Simulation summary

Within PBEsol, monoclinic ordered Sn₀.₁₂₅Ge₀.₁₂₅Si₀.₇₅ (space group Pm) (-0.75% strain applied along the [010] axis) is found to have an atomic volume of 21.8 Å³/atom.

Within MACE-MPA-0 (machine-learned potential), orthorhombic barium titanium lead oxide Ba₂TiPbO₆ (space group Amm2) is found to have an atomic volume of 15.3 Å³/atom.

ScNbN2Cl2 (space group P-6m2) was studied in PBEsol, where its atomic volume equals 16.7 Å³/atom.

Within r2SCAN, shandite-type Ni₃Pb₂Se₂ ((101̄0) plane strained biaxially by +1.5%) is found to have an atomic volume of 19.0 Å³/atom. Experiment gives unstrained Ni3Pb2Se2 (R-3m) a volume of 18.59 Å³/atom (diffraction).

hexagonal C₂HfSi (space group P6₃mc) was studied in PBEsol, where its atomic volume equals 13.0 Å³/atom.

cubic Nb₆PtAu intermetallic (space group Pm3̄) ((001) plane strained biaxially by -2.4%) was studied in MACE-MPA-0 (machine-learned potential), where its atomic volume equals 17.2 Å³/atom.

Within LDA, rock-salt ScSb (space group Fm-3m) (+2% uniaxial strain along [001]) is found to have an atomic volume of 24.2 Å³/atom. Experiment gives unstrained ScSb (Fm-3m) a volume of 25.14 Å³/atom (diffraction).

Within PBE, WMoN2 (space group P63/mmc) (+0.75% biaxial strain in the (0001) plane) is found to have an atomic volume of 10.3 Å³/atom.

trigonal ordered Mo₀.₅W₀.₅Sb (space group P3̄m1) was studied in PBE, where its atomic volume equals 21.7 Å³/atom.

cubic OSSn (space group P2₁3) was studied in LDA, where its atomic volume equals 15.3 Å³/atom.

Within optB86b-vdW, cubic perovskite AlLaO₃ ((001) plane strained biaxially by -2%) is found to have an atomic volume of 10.6 Å³/atom. Measurements on unstrained AlLaO3 (Pm-3m) find a volume of 11.08 Å³/atom (diffraction).

Within Stillinger-Weber (force field), trigonal ordered CdS₀.₅Se₀.₅ (space group P3m1) is found to have an atomic volume of 26.2 Å³/atom.

rhombohedral ordered In₁.₅Ga₀.₅O₃ (space group R3) was studied in vdW-DF-cx, where its atomic volume equals 12.2 Å³/atom.

Within PBE, rhombohedral titanium bismuth ruthenium oxide TiBiRu₂O₆ (space group R3) is found to have an atomic volume of 12.0 Å³/atom.

Within r2SCAN, trigonal CuFInN (space group P3m1) is found to have an atomic volume of 15.3 Å³/atom.

Within PBE+U, hexagonal europium copper antimonide Eu₅CuSb₃ (space group P6₃/mcm) is found to have an atomic volume of 32.3 Å³/atom.

orthorhombic cesium lead tin fluoride CsPbSnF₅ (space group Fmmm) was studied in PBE, where its atomic volume equals 22.1 Å³/atom.

Within LDA, rhombohedral platinum chromium oxide PtCrO₂ (space group R3̄m) (remark: not the ground state) is found to have an atomic volume of 10.7 Å³/atom.

Within LAK, rhombohedral ordered Al₀.₆Ga₀.₄Sb₀.₆As₀.₄ (space group R3m) is found to have an atomic volume of 27.9 Å³/atom.

Within LDA, orthorhombic O₂Si (space group Fddd) (+3.6% strain applied along the [001] axis) is found to have an atomic volume of 13.4 Å³/atom. As measured, unstrained O2Si (P3121) has a volume of 12.56 Å³/atom (diffraction).

tetragonal magnesium titanium cobalt carbide MgTiCo₆C₂ (space group P4/mmm) (+2% strain applied along the [100] axis) was studied in PBEsol, where its atomic volume equals 10.4 Å³/atom.

Within SevenNet-0+D3(BJ) (machine-learned potential), tetragonal lanthanum yttrium aluminum oxide LaYAl₂O₆ (space group I4̄2m) (+1.6% strain applied along the [100] axis) is found to have an atomic volume of 10.6 Å³/atom.

Within PBEsol, rock salt PTm is found to have an atomic volume of 21.2 Å³/atom.

Within RPBE+D3, GeS2 (space group P42/nmc) is found to have an atomic volume of 23.2 Å³/atom. Experimentally, GeS2 (I-42d) has a volume of 22.88 Å³/atom (diffraction).

Within PET-OMat-S (machine-learned potential), hexagonal RhCo₃ intermetallic (space group P6̄m2) (+2.4% strain applied along the [0001] axis) is found to have an atomic volume of 12.0 Å³/atom.

trigonal NbS₇SeW₃ (space group P3m1) (+0.8% strain applied along the [112̄0] axis) was studied in r²SCAN+D3(BJ), where its atomic volume equals 18.7 Å³/atom.

the gallium antimonide GaSb was studied in LAK, where its atomic volume equals 30.7 Å³/atom.

Within r2SCAN, defect chalcopyrite CdGa₂Se₄ is found to have an atomic volume of 26.1 Å³/atom. In experiments on it, the volume is 25.28 Å³/atom (diffraction).

monoclinic ordered In₀.₅Ga₀.₂₅Al₀.₂₅P (space group Cm) was studied in PBEsol, where its atomic volume equals 22.7 Å³/atom.

Within r²SCAN+rVV10, c-BP is found to have an atomic volume of 11.6 Å³/atom. When it is measured, the volume is 11.68 Å³/atom (diffraction).

Within PET-OMAD-S (machine-learned potential), orthorhombic tantalum oxide Ta₂O₅ (space group Pmmn) (remark: doubtful) is found to have an atomic volume of 13.8 Å³/atom. Experimentally, Ta2O5 (Pmmm) has a volume of 12.73 Å³/atom (diffraction).

Within PBE, rhombohedral magnesium lead selenide MgPbSe₂ (space group R3m) is found to have an atomic volume of 32.9 Å³/atom.